With rigid-ion Morse (force field), we obtain for Mg2ZrGeO6 [R3] a lowest optical phonon at the zone centre (negative if imaginary) of 198.3 cm⁻¹. With HSE06@PBE, we obtain for GeSi₂O₆ [C2, no. 5] a calculated band gap of 6.48 eV. With PET-OMAD-S (machine-learned potential), we obtain for Sc4RuZnGa2 [R-3m] (-0.75% uniaxial strain along [0001]) an energy relative to the unstrained cell of 0.571 meV/atom and a uniaxial stress, positive in tension of -1.387 GPa. With HSE06, we obtain for Zn₃GeO₄ [R3m, no. 160] a calculated band gap of 1.34 eV. Calculations on CsO [Immm] (on the lattice of RbO) with SevenNet-l3i5 (machine-learned potential) (remark: without LO-TO splitting) yield a top optical phonon of 880 cm⁻¹. When unstrained CsO (Immm) is measured, the highest zone-centre phonon is 742.5 cm⁻¹ (powder, Raman). Calculations on AlLuSe₃ [C2/m, no. 12] with PBE yield an energy of formation of -1.23 eV per atom. Calculations on α-dibismuth triselenide with PBE+D3(BJ) yield an elastic constant C33 of 44.21 GPa and an elastic constant C44 of 27.92 GPa. Calculations on CdMg4Se5 [I-4m2] with PET-OMAD-S (machine-learned potential) yield a volume of 26.6 Å³ per atom. Calculations on SnGa₄O₈ [C2/m, no. 12] (+1.5% biaxial strain in the (100) plane) with GFN1-xTB (tight binding) yield an energy relative to the unstrained cell of 3.774 meV/atom and a mean in-plane stress, positive in tension of 3.451 GPa. Calculations on Zr₂SrBaO₆ [R3m, no. 160] (+2.25% biaxial strain in the (0001) plane, other dimensions held) with HSE06@PBE yield a calculated band gap of 5.03 eV. With r2SCAN+rVV10, we obtain for Pb₂ScSbO₆ [P4/mmm, no. 123] an energy of formation of -2.07 eV per atom. Calculations on NaCuI2 [P4/mmm] with PBE yield a bulk modulus of 26 GPa. Calculations on BAs [P63/mmc] (-0.5% biaxial strain in the (0001) plane) with r2SCAN+rVV10 yield a lowest optical phonon at the zone centre (negative if imaginary) of 27.46 cm⁻¹. Calculations on a 2D sheet of V₂GeO₂ with PBEsol yield a work function of 5.38 eV. Calculations on a 2D sheet of PtSnSe₄ (on the lattice of SnPtS4) with SCAN yield a hole mass (harmonic mean over directions) of 0.373 m_e. With PBE, we obtain for a sheet of Mo2S3Se (remark: doubtful) a hole mass (harmonic mean over directions) of 0.604 m_e. With PBE, we obtain for Sn₂ZrHfO₈ [C2/m, no. 12] (on the lattice of HfZrTi2O8) a mean distance to the nearest neighbour of 2.037 Å and a mean distance from the Sn site to its 6 nearest neighbours of 2.041 Å. With PBE, we obtain for MoZrN₂ [P-6m2, no. 187] (+1% biaxial strain in the (10-10) plane) (remark: doubtful) a mean Fermi velocity of 2.414 10⁵ m/s. Calculations on ordered SnSe₀.₂Te₀.₈ [I4/mmm, no. 139] with r2SCAN yield an energy of formation of -0.28 eV per atom. Calculations on CdSnS₂ [P4/mmm, no. 123] (+2% uniaxial strain along [100]) with PBEsol yield a density of states within about 0.2 eV of the Fermi level of 0.187 states/eV per atom, a mean Fermi velocity of 6.673 10⁵ m/s, an energy relative to the unstrained cell of 1.421 meV/atom and a uniaxial stress, positive in tension of 1.169 GPa. Calculations on CsCl-type lanthanum monotelluride with r2SCAN yield a density of states within about 0.2 eV of the Fermi level of 0.994 states/eV per atom, a mean Fermi velocity of 3.844 10⁵ m/s, a shear modulus (Hill average) of 27.79 GPa, a Young's modulus (Hill average) of 72.31 GPa, an energy relative to the rocksalt structure of 163.5 meV/atom and a Poisson's ratio (Hill average) of 0.301. Calculations on IrCoSr₃O₆ [R-3c, no. 167] with PBE (remark: doubtful: it includes the strain energy of another functional's geometry) yield an energy of formation of -2.04 eV per atom. Calculations on a sheet of W2Te3S (-1.5% biaxial strain in its plane) with LDA (remark: doubtful) yield an electron affinity of 3.92 eV. Calculations on CdSO3 [P21/m] with PBEsol yield a mean distance from the Cd site to its 9 nearest neighbours of 2.564 Å.